We ran r²SCAN on BaTl (Pm3̄m) and found that its calculated minimum vertical gap between the valence and conduction bands is 0.36 eV.

We ran HSE06 on alpha-O₇P₂Sr₂ and found that its calculated minimum vertical gap between the valence and conduction bands is 6.99 eV.

When mixed-valence perovskite AuCsI₃ is calculated with HSE06, the calculated minimum vertical gap between the valence and conduction bands is 0.80 eV. In the lab, AuCsI3 (I4/mmm) shows a band gap of 1.31 eV (mixed-valence double perovskite, direct).

When BeBr₆Mg₂ (P3̄1m) is calculated with HSE06, the calculated minimum vertical gap between the valence and conduction bands is 5.58 eV.

We ran r2SCAN+rVV10 on Cu₃KSe₂ (C2/m) and found that its calculated minimum vertical gap between the valence and conduction bands is 0.55 eV.

When BLiO₂ (Pnma) is calculated with HSE06, the calculated minimum vertical gap between the valence and conduction bands is 7.04 eV. In the lab, BLiO2 (P21/c) shows an optical gap of 7.56 eV (vacuum-UV transmission cutoff).

We ran HSE06 on Au₂F₁₂Mg (P4̄m2) and found that its calculated minimum vertical gap between the valence and conduction bands is 3.53 eV and its calculated band gap with SOC is 3.47 eV.

When H₆K₂Si (P6₃mc) is calculated with HSE06, the calculated minimum vertical gap between the valence and conduction bands is 3.39 eV.

We ran r2SCAN+rVV10 on Cs₂HfTe₃ (Cmcm) and found that its calculated minimum vertical gap between the valence and conduction bands is 1.21 eV.

When F₂Mn₂OSe₂Sr₂ (I4/mmm) is calculated with HSE06, the calculated minimum vertical gap between the valence and conduction bands is 3.11 eV.

When hexagonal Rb3Sb (P63/mmc) is calculated with HSE06, the calculated minimum vertical gap between the valence and conduction bands is 0.77 eV. When Rb3Sb (β, Fm-3m) is measured, the band gap is 1.0 eV.

We ran HSE06 on MgPo (F4̄3m) and found that its calculated minimum vertical gap between the valence and conduction bands is 1.88 eV.

When LiO₂Tl (Fd3̄m) is calculated with HSE06, the calculated minimum vertical gap between the valence and conduction bands is 2.12 eV.

When Cl₇Ga₂Tl (C2) is calculated with HSE06, the calculated minimum vertical gap between the valence and conduction bands is 5.74 eV.

When BiKO₈S₂ (P3̄) is calculated with HSE06, the calculated minimum vertical gap between the valence and conduction bands is 5.90 eV and the calculated band gap with SOC is 4.65 eV.

We ran PBEsol on Pd2TiTe2 (I-42d) and found that its calculated minimum vertical gap between the valence and conduction bands is 0.51 eV.

When Bi₂IrRhZr₂ (P4̄m2) is calculated with HSE06, the calculated minimum vertical gap between the valence and conduction bands is 1.38 eV.

When HLi (P6₃/mmc) is calculated with HSE06, the calculated minimum vertical gap between the valence and conduction bands is 5.99 eV.

When LiScIn2F6 (Fm-3m) is calculated with HSE06, the calculated minimum vertical gap between the valence and conduction bands is 3.91 eV.

When LiOCN (R3m) is calculated with HSE06, the calculated minimum vertical gap between the valence and conduction bands is 6.44 eV.

When BaH₂N₂Ra (I4₁md) is calculated with HSE06, the calculated minimum vertical gap between the valence and conduction bands is 2.27 eV and the calculated band gap with SOC is 2.09 eV.

We ran HSE06 on LiSbS2 (Fdd2) and found that its calculated minimum vertical gap between the valence and conduction bands is 1.11 eV.

When HfLi₂MgS₄ (I4̄) is calculated with HSE06, the calculated minimum vertical gap between the valence and conduction bands is 4.80 eV.

When CsBiO2 (C2/c) is calculated with HSE06, the calculated minimum vertical gap between the valence and conduction bands is 3.33 eV.

We ran HSE06 on K₃O₄V (P2₁3) and found that its calculated minimum vertical gap between the valence and conduction bands is 5.75 eV.

We ran HSE06 on AcSe₂Tl (P6₃/mmc) and found that its calculated minimum vertical gap between the valence and conduction bands is 2.72 eV.

When Na₂PdTe₂ (Cmc2₁) is calculated with HSE06, the calculated minimum vertical gap between the valence and conduction bands is 1.63 eV.

When AlAs₄CuGe₂ (I4̄) is calculated with HSE06, the calculated minimum vertical gap between the valence and conduction bands is 0.95 eV, the volumetric mass density is 5.00 g/cm³ and the ΔE vs. competing phases is -1 meV per atom.

We ran HSE06 on ZrNCl (R-3m) and found that its calculated minimum vertical gap between the valence and conduction bands is 3.17 eV. Experimentally, it has a smallest direct gap of 3.4 eV (at an unstated temperature, by optical absorption).

We ran HSE06 on BiO₈SmV₂ (I4̄) (remark: 4f levels left out) and found that its calculated minimum vertical gap between the valence and conduction bands is 3.91 eV.

We ran r²SCAN on CaO₂Pb (P4/nmm) and found that its calculated minimum vertical gap between the valence and conduction bands is 2.06 eV.

When FNa₃O₃Se (R3m) is calculated with HSE06, the calculated minimum vertical gap between the valence and conduction bands is 5.55 eV.